First-principles data

formula, space group, system, theory, remark, result, lab value
ordered NiGe0.375Si0.625, Pm, -2.25% biaxial strain in the (001) plane, GGA-PBEsol, -, longest Si bond length in the first coordination shell 2.667 Å; (001) out-of-plane strain 2.472 %, -
Tm3Co3Bi4, I-43d, -, GGA-PBE, -, formation energy -0.31 eV atom⁻¹, -
Ni6In2BiSb, Pmm2, +1% biaxial strain in the (100) plane, GGA-PBEsol, -, mean density of states in a window of roughly ±0.2 eV centred on EF 0.592 states/eV per atom; total energy per atom referenced to zero strain 1.830 meV per atom; mean in-plane normal stress in the tension-positive convention 1.779 GPa, -
RuNi3Si2, P-3m1, -, SevenNet-0 (machine-learned potential), -, average volume per atom 11.7 Å3/atom, -
InAuO, P4/mmm, -, DFT-LDA, -, formation energy -0.14 eV atom⁻¹, -
La2FeSiO6, P-1, -, SevenNet-l3i5 (machine-learned potential), not the ground state, polycrystalline shear modulus in the Voigt-Reuss-Hill approximation 36.52 GPa; Hill-averaged Young's modulus 101.4 GPa; Poisson's ratio (Hill) 0.389; polycrystalline longitudinal sound velocity 5.548 km s⁻¹; polycrystalline transverse sound velocity 2.365 km s⁻¹; ΘD (elastic) 351.2 K, -
NbVN2, P-6, "+3% biaxial strain in the (0001) plane, other dimensions held", GGA-PBEsol, -, average nearest-neighbour interatomic distance 2.150 Å; minimum first-shell distance around Nb 2.191 Å; longest Nb bond length in the first coordination shell 2.222 Å, -
InAlO2, P63/mmc, -, GGA-PBEsol, without LO-TO splitting, top zone-centre optical mode 667 1/cm, -
ordered Sr0.875Ca0.125TiO3, Pm-3m, -1% biaxial strain in the (111) plane, GGA-PBE, -, average volume per atom 12.0 Å3/atom, -
HfSnO4, Pmn2_1, at 20 GPa, r2SCAN meta-GGA, -, average volume per atom 11.3 Å3/atom, -
ordered InTe0.375Se0.25S0.375, P4mm, -, DFT-LDA, doubtful: it includes the strain energy of another functional's geometry, formation energy -0.22 eV atom⁻¹, -
MgSnO3, R3c, -1% uniaxial strain along [0001], GGA-PBE, -, average volume per atom 11.7 Å3/atom, -
ordered SnS0.25Se1.25Te0.5, P3m1, -, revTPSS, -, computed E_gap 0.00 eV, -
ordered LiTa0.5Nb0.5O3, R3, -, revPBE, -, average volume per atom 11.2 Å3/atom, -
K5AgS3, P-62m, +1.5% biaxial strain in the (0001) plane, PBE+D4, -, average electron effective mass 0.31 m₀, -
hcp Ag, P63/mmc, -1.5% biaxial strain in the (0001) plane, SCC-DFTB (tight binding), without LO-TO splitting, top zone-centre optical mode 109 1/cm, -
Rb2TeCl6, Fm-3m, -, GGA-PBEsol, -, computed E_gap 2.29 eV, "optical gap = 2.38 eV (300 K, diffuse reflectance)"
Mn6CuAl, P4/mmm, on the lattice of Ni6CuAl, GGA-PBE, doubtful, net spin moment 0.73 μB per atom, -
ordered Co2Hf0.5Zr0.5Ni2, Cmmm, -, r2SCAN meta-GGA, doubtful: it includes the strain energy of another functional's geometry, formation energy -0.08 eV atom⁻¹, -
NiAs-type VS, P63/mmc, -, WC, -, mean density of states in a window of roughly ±0.2 eV centred on EF 0.773 states/eV per atom; average Fermi velocity 3.456 10⁵ m/s, -
Sr2HfNbO6, P4/mmm, -, GGA-PBE, -, formation energy -3.09 eV atom⁻¹, -
Sn6C5Ge, P3m1, -, r2SCAN+rVV10, -, mass density 6.625 g cm⁻³; average nearest-neighbour interatomic distance 2.217 Å; unit-cell parameter a 3.649 Å; lattice parameter c 18.37 Å; mean first-shell distance at the Sn site 2.211 Å, -
ordered AlP0.8Sb0.2, I-4, -, GGA-PBEsol, -, unit-cell parameter a 8.849 Å; lattice parameter c 5.607 Å; mass density 2.879 g cm⁻³; average nearest-neighbour interatomic distance 2.398 Å, -
KSbO2, R-3m, -, GGA-PBEsol, -, compression modulus 79 GPa, -